Q: What does GGA-PBE give for Sc<sub>5</sub>AlN<sub>6</sub> (space group #12) (remark: doubtful: the gap is so narrow that the bands may be crossed or inverted)?
A: The computed minimum direct band gap is 0.669 eV.

Task: estimate the HSE result for CdHgSSe (space group #160) (at 4 GPa).
Answer: computed minimum direct band gap 0.849 eV

Task: estimate the HSE06@PBE result for a sheet of Al5Ga3Te4Se4 (+0.8% biaxial strain in its plane).
Answer: computed minimum direct band gap 1.997 eV

Measurements on unstrained LaNbO4 (monoclinic fergusonite, C2/c) find a band gap of 4.35 eV (powder, UV-vis diffuse reflectance).
Q: What does HSE give for t-LaNbO<sub>4</sub> (ε<sub>biax</sub> = +1.5% in the (001) plane)?
A: The computed minimum direct band gap is 5.708 eV.

When unstrained SnO (P4/nmm) is measured, the smallest direct gap is 2.27 eV.
Q: What does SCAN give for SnO (space group #31) (ε<sub>biax</sub> = -2.4% in the (010) plane)?
A: The computed minimum direct band gap is 2.192 eV.

Task: estimate the GW (G0W0@PBEsol) result for GeSi<sub>3</sub>O<sub>8</sub> (space group #5) (ε<sub>biax</sub> = +1.6% in the (001) plane).
Answer: computed minimum direct band gap 8.239 eV

Task: estimate the GGA-PBEsol result for BaSrPdO<sub>3</sub> (space group #44) (at 12 GPa).
Answer: computed minimum direct band gap 0.754 eV

Task: estimate the HSE result for CsF6Rb2Sc (space group I4/m, #87).
Answer: computed minimum direct band gap 8.284 eV

Q: What does r2SCAN+rVV10 give for K<sub>2</sub>YAgBr<sub>6</sub> (space group #225)?
A: The computed minimum direct band gap is 4.107 eV.

Task: estimate the HSE06@PBE result for HfSiC<sub>2</sub> (space group #186) (ε<sub>biax</sub> = +0.5% in the (0001) plane).
Answer: computed minimum direct band gap 1.919 eV

Task: estimate the DFT-LDA result for CdZnS<sub>2</sub> (space group #156).
Answer: computed minimum direct band gap 1.453 eV

In experiments on PbCl2 (Pnma), the band gap is 4.86 eV (probably a direct gap, at an unstated temperature, from optical spectra, on microcrystals embedded in NaCl).
Task: estimate the GGA-PBE result for cotunnite (PbCl<sub>2</sub>) (space group #62).
Answer: computed minimum direct band gap 4.019 eV